Simulation summary

PBEsol gives monoclinic GaAlSc<sub>2</sub>N<sub>4</sub> in C2/m, #12 a heat of formation of -1.35 eV per atom. PBEsol predicts that monoclinic Ca<sub>6</sub>Te<sub>2</sub>Se<sub>3</sub> in C2/m, #12 has a bulk modulus B of 39 GPa. HSE06 gives monoclinic Sb<sub>3</sub>AlNAs<sub>3</sub> in Cm, #8 (remark: doubtful: it relaxed to a cell whose proportions differ from the given one's by over 8%) a V/N of 25.8 Å³/atom. TASK gives monoclinic HfBaAs<sub>2</sub>O<sub>8</sub> in C2/m, #12 (external pressure of 4 GPa) a calculated minimum direct band gap of 5.832 eV. As measured, unstrained SiC (P3m1) has a volume of 10.33 Å³/atom (diffraction). non-SCC DFTB (tight binding) predicts that 15R-SiC in R3m, #160 (uniaxial [11-20] strain of +0.8%) has a V/N of 10.6 Å³/atom. r2SCAN+SOC predicts that epsilon1-Cu3Ge in Pmmn (-1.5% biaxial strain in the (001) plane) has a V/N of 12.2 Å³/atom. Measurements on unstrained InAg3 (Pm-3m) find a volume of 17.79 Å³/atom (diffraction). HSE06 gives α′-InAg<sub>3</sub> (uniaxial [111] strain of -1%) (remark: doubtful: the k-mesh, or the interpolation on it, may be too coarse) a V/N of 18.6 Å³/atom. PBEsol gives tetragonal AlCu<sub>2</sub>Rh in P4mm, #99 a heat of formation of -0.37 eV per atom. r2SCAN gives tetragonal Ag<sub>4</sub>Mg<sub>2</sub>Sr in I4/mmm, #139 a heat of formation of -0.23 eV per atom. In experiments on SrCl2 (Fm-3m), the band gap is 7.5 eV (Cl K and L2). HSE06+D3 gives fluorite-type SrCl<sub>2</sub> a calculated VBM–CBM gap of 6.64 eV. optB88-vdW gives rhombohedral ordered Mg<sub>0.5</sub>Zn<sub>0.5</sub>Se in R3m, #160 a m<sub>h</sub>* (harmonic average over directions) of 0.315 m_e. Measurements on unstrained Ta2O5 (phase not stated) find a band gap of 3.9 eV. GW (G0W0@r2SCAN) gives orthorhombic Ta<sub>2</sub>O<sub>5</sub> in Pmmn, #59 (uniaxial [010] strain of +3%) a calculated VBM–CBM gap of 3.69 eV. HSE06 gives trigonal Al<sub>6</sub>N<sub>5</sub>P in P31m, #157 ((0001)-plane biaxial strain: -2.4%) a calculated VBM–CBM gap of 4.53 eV. HISS gives NbIrTiAl in F-43m (remark: not the ground state) a lowest q = 0 optical phonon frequency ν<sub>opt</sub> (minus sign if imaginary) of 177.2 1/cm. PBEsol gives K2Li2PtO4 in C2/m (-0.5% uniaxial strain along [001]) (remark: without LO-TO splitting) a highest phonon wavenumber at q = 0 (without LO–TO splitting) of 707 1/cm. rev-vdW-DF2 gives orthorhombic Hf<sub>3</sub>NbC<sub>4</sub> in Pmmm, #47 a N(E) within ~0.2 eV of E<sub>F</sub> of 0.223 states/eV per atom. Experimentally, Be (P63/mmc) has a band gap of 0 eV (a metal, no gap). revTPSS gives hexagonal Be in P6<sub>3</sub>/mmc, #194 a calculated VBM–CBM gap of 0.00 eV. PBEsol gives CaPdGa2Pb in I4mm a N(E) within ~0.2 eV of E<sub>F</sub> of 0.345 states/eV per atom. PBEsol predicts that cubic AuZrMgLi in F-43m, #216 has a V/N of 17.5 Å³/atom. LDA gives tetragonal SnSi<sub>2</sub> in I-4m2, #119 ((001)-plane biaxial strain: +1%) a V/N of 24.4 Å³/atom. SCAN+rVV10 predicts that TaNi2Al3 in P4/mmm has a calculated VBM–CBM gap of 0.00 eV. LDA gives monoclinic CsHTe in P2<sub>1</sub>/m, #11 a m<sub>h</sub>* (harmonic average over directions) of 0.707 m_e. MACE-MPA-0 (machine-learned potential) predicts that monoclinic AlIn<sub>2</sub>Ir<sub>2</sub> in C2/m, #12 has a V/N of 18.0 Å³/atom. r2SCAN+D3(BJ) gives HgP2 in P63/mmc a calculated minimum direct band gap of 0.483 eV. HSE06 gives triclinic CdAu<sub>2</sub>GeSe<sub>2</sub>S<sub>2</sub> in P1, #1 a calculated minimum direct band gap of 2.572 eV. PET-OMAD-S (machine-learned potential) gives Ba2MgSeO6 in Fm-3m a V/N of 12.5 Å³/atom. PET-MAD-S 1.6+D3(BJ) (machine-learned potential) gives Ga4AlAs5 in R3m a lowest q = 0 optical phonon frequency ν<sub>opt</sub> (minus sign if imaginary) of 44.04 1/cm, an isotropic average of the lattice thermal conductivity tensor at 300 K of 31.77 W/(m K), a κ<sub>L</sub> (⊥ c, 300 K) of 35.71 W/(m K) and a directionally averaged lattice thermal conductivity at 300 K without isotope scattering of 32.30 W/(m K). PBEsol gives tetragonal CuLaBaSe<sub>4</sub> in I4mm, #107 (remark: without LO-TO splitting) a highest phonon wavenumber at q = 0 (without LO–TO splitting) of 208 1/cm. optB86b-vdW predicts that trigonal Zn<sub>2</sub>KRbP<sub>2</sub> in P-3m1, #164 has a conduction-band effective mass of 0.13 m_e. PBEsol predicts that tetragonal Al<sub>3</sub>Co<sub>2</sub>W in P4/mmm, #123 has a heat of formation of -0.37 eV per atom. HSE06+BSE gives Ba2ZrSnO6 in I4/m a binding energy of the lowest zero-momentum exciton of 0.621 eV and a refractive index at λ = 589 nm from the Bethe–Salpeter equation of 2.101. HSE06 predicts that trigonal W<sub>2</sub>TiCN<sub>2</sub> in P3m1, #156 has a heat of formation of -0.59 eV per atom.